Task: estimate the DFT-PBEsol result for CaIrGa3 [I4mm].
Answer: density of states within about 0.2 eV of the Fermi level 0.479 states/eV per atom, shear modulus (Hill average) 24.54 GPa, Young's modulus (Hill average) 66.81 GPa, elastic constant C11 104.1 GPa, elastic constant C12 48.10 GPa and elastic constant C13 78.41 GPa

Task: estimate the DFT-PBEsol result for YPtPdIn [F-43m].
Answer: density of states within about 0.2 eV of the Fermi level 0.470 states/eV per atom, mean Fermi velocity 7.052 10⁵ m/s, shear modulus (Hill average) 31.58 GPa, Young's modulus (Hill average) 87.64 GPa, elastic constant C11 155.2 GPa and elastic constant C12 117.3 GPa

Task: estimate the revTPSS result for bcc Mo (-0.5% [110] uniaxial strain).
Answer: density of states within about 0.2 eV of the Fermi level 0.608 states/eV per atom, mean Fermi velocity 8.005 10⁵ m/s, Drude plasma energy (mean over directions) 8.606 eV and resistivity times mean free path, ρλ (mean over directions) 6.116 10⁻¹⁶ Ω m²
Measurements on Mo (Im-3m) find a product of resistivity and mean free path of 6.2 10⁻¹⁶ Ω m² (film, 295 K, by Fuchs' model, Fuchs-Sondheimer fit of resistivity against thickness). Measurements on unstrained Mo (Im-3m) find a plasma energy of 7.5 eV.

Q: What does r2SCAN+SOC give for HfNiP (hafnium nickel phosphide) [P-6m2] ((0001) plane strained biaxially by +1.2%)?
A: The density of states within about 0.2 eV of the Fermi level is 0.528 states/eV per atom, the mean Fermi velocity is 4.288 10⁵ m/s, the energy relative to the unstrained cell is 5.269 meV/atom and the mean in-plane stress, positive in tension is 4.757 GPa.

Q: What does r2SCAN+rVV10 give for Hf2WSe2Te4 [P3m1]?
A: The density of states within about 0.2 eV of the Fermi level is 0.260 states/eV per atom.

Q: What does DFT (LDA) give for Nb2VRh [P4/mmm] (+3% biaxial strain in the (001) plane)?
A: The density of states within about 0.2 eV of the Fermi level is 0.950 states/eV per atom and the mean Fermi velocity is 2.928 10⁵ m/s.

Q: What does rev-vdW-DF2 give for the Ca-Cu-Au-Ga compound Ca4Cu3AuGa2 [Cm]?
A: The density of states within about 0.2 eV of the Fermi level is 0.523 states/eV per atom.

Q: What does r2SCAN+rVV10 give for Hf4N (hafnium nitride) [Cmmm] (same cell size and shape as Ti4N)?
A: The density of states within about 0.2 eV of the Fermi level is 0.436 states/eV per atom.

Q: What does DFT-HSE06 give for Pd [Fm-3m] (+1.5% biaxial strain in the (111) plane, other dimensions held)?
A: The density of states within about 0.2 eV of the Fermi level is 1.533 states/eV per atom and the mean Fermi velocity is 3.661 10⁵ m/s.

Q: What does rev-vdW-DF2 give for the Mn-Co-Al compound Mn2Co3Al [Cmmm] ((100) plane strained biaxially by +2.25%)?
A: The density of states within about 0.2 eV of the Fermi level is 0.515 states/eV per atom, the spin polarisation near the Fermi level is 77.01 % and the largest spin moment on one atom is 2.728 μB.

Q: What does DFT-r2SCAN give for VMo [Cmm2]?
A: The density of states within about 0.2 eV of the Fermi level is 0.827 states/eV per atom, the Drude plasma energy (mean over directions) is 6.769 eV and the resistivity times mean free path, ρλ (mean over directions) is 6.614 10⁻¹⁶ Ω m².

Task: estimate the mBEEF result for the Ca-Sc-Ag compound Ca2ScAg3 [P4/mmm].
Answer: density of states within about 0.2 eV of the Fermi level 0.723 states/eV per atom

Task: estimate the DFT-PBEsol result for Sc2CH2 [P-3m1] ((0001) plane strained biaxially by +1%).
Answer: density of states within about 0.2 eV of the Fermi level 0.148 states/eV per atom, energy relative to the unstrained cell 1.888 meV/atom and mean in-plane stress, positive in tension 2.814 GPa

Q: What does DFT-HSE06 give for the Zr-Mo-Al compound Zr2Mo3Al [R-3m]?
A: The density of states within about 0.2 eV of the Fermi level is 0.737 states/eV per atom.

Task: estimate the r2SCAN+SOC result for 1T-NiTe2 [P-3m1].
Answer: density of states within about 0.2 eV of the Fermi level 0.532 states/eV per atom and mean Fermi velocity 5.239 10⁵ m/s

Task: estimate the r2SCAN+D3(BJ) result for CrIrTe [Cmcm] (+3.6% shear strain between [010] and [001]).
Answer: density of states within about 0.2 eV of the Fermi level 0.352 states/eV per atom, energy relative to the unstrained cell 2.526 meV/atom and shear stress 1.133 GPa